crystal  symmetry  case  theory  remark  result  experimental value
Cd$_{3}$CTe  Pmmm  -  SevenNet-l3i5 (machine-learned potential)  -  lowest q = 0 optical phonon frequency ν$_{opt}$ (minus sign if imaginary) -35.16 cm^-1  -
rosiaite-type PbSb$_{2}$O$_{6}$  -  -  PBE  -  cell volume per atom 15.2 Å3/atom  volume = 14.49 Å³/atom (diffraction)
A15 V$_{3}$Si  -  -  LAK  -  cell volume per atom 13.3 Å3/atom  volume = 13.30 Å³/atom (diffraction)
HfZrTi$_{2}$Si$_{4}$  Pm  -  PET-OMat-S (machine-learned potential)  -  cell volume per atom 16.3 Å3/atom  -
KCu$_{3}$MnS$_{4}$  P-43m  +1.5% equibiaxial strain in (001)  MACE-MPA-0 (machine-learned potential)  -  E(ε) − E(0) 1.177 meV per atom; mean in-plane stress σ$_{∥}$ (positive = tensile) 0.600 GPa  -
LaAuCdCu  F-43m  at 8 GPa  PBE  -  electronic density of states near the Fermi level (within about 0.2 eV) 0.836 states/eV per atom; average Fermi velocity 4.688 10⁵ m/s  -
ordered Al$_{0.5}$Ga$_{0.5}$P  P-4m2  -1.5% [110] uniaxial strain  GFN1-xTB (tight binding)  -  cell volume per atom 21.8 Å3/atom  -
AgCu3Co2Bi2  R3m  -  PBEsol  -  electronic density of states near the Fermi level (within about 0.2 eV) 0.853 states/eV per atom; spin polarisation in the vicinity of the Fermi level -31.78 %; maximum spin magnetic moment on a single atom 0.819 μ_B  -
CoNiGeSi  Pmn2$_{1}$  -  LDA  -  cell volume per atom 12.0 Å3/atom  -
InGa$_{3}$SeS$_{3}$  P3m1  -  PET-OMAD-S+D3(BJ) (machine-learned potential)  -  lowest q = 0 optical phonon frequency ν$_{opt}$ (minus sign if imaginary) 25.51 cm^-1  -
TaNbAsP  Imm2  -  r2SCAN  -  electronic density of states near the Fermi level (within about 0.2 eV) 0.153 states/eV per atom  -
NbP  P-6m2  -  PBE  without LO-TO splitting  highest-frequency Γ mode without LO–TO splitting 360 cm^-1  NbP (I41md): highest zone-centre phonon = 391 cm⁻¹ (single crystal, Raman at room temperature)
B$_{2}$NP  Pmm2  at a pressure of 1.5 GPa  GFN1-xTB (tight binding)  -  electron band mass 0.57 mₑ  -
B1 ZrN  -  -  MACE-MPA-0 (machine-learned potential)  -  G$_{VRH}$ 127.1 GPa; E$_{VRH}$ 326.0 GPa; C11 482.8 GPa; C12 133.6 GPa; C44 102.6 GPa; Voigt-Reuss-Hill Poisson ratio ν$_{VRH}$ 0.283  shear modulus = 160 GPa, Young's modulus = 510 GPa (fcc), C11 = 471 GPa (rock salt), C12 = 88 GPa (295 K, neutron scattering), C44 = 138 GPa (rock salt), Poisson's ratio = 0.22 (sound velocity)
Sn$_{3}$PtS$_{6}$Se$_{2}$  Cm  -  GW (G0W0@PBE)  -  computed bandgap 1.27 eV  -
HfV$_{2}$Si$_{6}$  C222  -  PET-OMAD-S (machine-learned potential)  -  lowest q = 0 optical phonon frequency ν$_{opt}$ (minus sign if imaginary) 120.9 cm^-1  -
Ba$_{3}$ZrTi$_{2}$O$_{9}$  Cmm2  -0.8% equibiaxial strain in (100)  r2SCAN  -  maximum distance from Zr to its first-shell neighbors 2.101 Å; strain component in the direction normal to (100) 0.460 %  -
PtNiGe$_{2}$  Pmc2$_{1}$  +2% [001] uniaxial strain  PET-OMat-S (machine-learned potential)  -  cell volume per atom 15.3 Å3/atom  -
C15 ZrW$_{2}$  -  +0.75% equibiaxial strain in (001)  EAM (force field)  -  E(ε) − E(0) 2.325 meV per atom; mean in-plane stress σ$_{∥}$ (positive = tensile) 2.654 GPa  -
CuAu-ordered GaAs$_{0.5}$Sb$_{0.5}$  -  -  PBE  -  bulk modulus B$_{0}$ 51 GPa  -
CoCu2Al  P4/mmm  -  LDA  -  electronic density of states near the Fermi level (within about 0.2 eV) 0.901 states/eV per atom; average Fermi velocity 2.549 10⁵ m/s; spin polarisation in the vicinity of the Fermi level -52.73 %; maximum spin magnetic moment on a single atom 1.164 μ_B  -
Sr3MgNi14  R3m  -  PBE  -  unit cell dimension a 5.042 Å; lattice parameter c 35.86 Å  -
AgAu$_{2}$  Cmmm  -  PBE+D3(BJ)  doubtful: it includes the strain energy of another functional's geometry  enthalpy of formation 0.02 eV/atom  -
In2SeS  P63mc  -  PBE+D3(BJ)  -  bulk modulus B$_{0}$ 28 GPa  -
YCI  -  sheet  PBE  -  electronic density of states near the Fermi level (within about 0.2 eV) 0.302 states/eV per atom  -
K$_{3}$LiFe$_{2}$F$_{9}$  P4/mmm  -  PBE+U  -  total magnetic moment per atom 0.00 μB per atom  -
ordered Ge$_{0.25}$Si$_{0.75}$O$_{2}$  Pmmm  shear strain of +0.75% between the [001] and [100] directions  PBEsol  -  nearest-neighbor distance averaged over all atoms 1.785 Å; min. O–1NN distance 1.765 Å; maximum distance from O to its first-shell neighbors 1.892 Å  -
Pb$_{2}$Si  Imm2  -0.75% [100] uniaxial strain  r2SCAN  -  cell volume per atom 33.5 Å3/atom  -
RuTiS$_{4}$  Cmmm  at a pressure of 10 GPa  r2SCAN  -  electronic density of states near the Fermi level (within about 0.2 eV) 0.555 states/eV per atom  -
TiBrCl  P4/nmm  -  PBE  -  enthalpy of formation -1.03 eV/atom  -
ordered ZnS$_{0.5}$Se$_{0.5}$  P-4m2  -  r2SCAN  doubtful: it includes the strain energy of another functional's geometry  energy relative to the Cm phase 2.88 meV per atom  -
Sn$_{3}$N$_{4}$  P31c  -  PBEsol  -  G$_{VRH}$ 43.96 GPa; E$_{VRH}$ 117.3 GPa; C11 179.1 GPa; C12 90.69 GPa; C13 84.81 GPa  Sn3N4 (γ, spinel, Fd-3m): shear modulus = 64 GPa (nanoindentation)